Computed values

crystal & symmetry & system & measured & theory & remark & result \\
\hline
tolbachite (CuCl2) & C2/m & +1.5% shear strain between [100] and [010] & CuCl2 (C2/m): ordered moment = 0.5 μB (for Cu, at 2 K, by neutron diffraction, on a powder) & PBEsol & - & largest single-site spin moment (m_max) 0.479 Bohr magnetons \\
CoMo3 & R-3m & - & - & PET-OMat-S (machine-learned potential) & not the ground state & enthalpy of formation 0.21 eV per atom \\
cubic SRO & Pm-3m & - & SrRuO3 (perovskite, Pnma): ordered moment = 1.4 μB (for Ru, neutron diffraction) & HSE06 & - & largest single-site spin moment (m_max) 1.128 Bohr magnetons \\
ordered HfSe1.5Te0.5 & P-3m1 & P-3m1 order with 25% unlike pairs & - & rev-vdW-DF2 & doubtful: it includes the strain energy of another functional's geometry & enthalpy of formation -1.28 eV per atom \\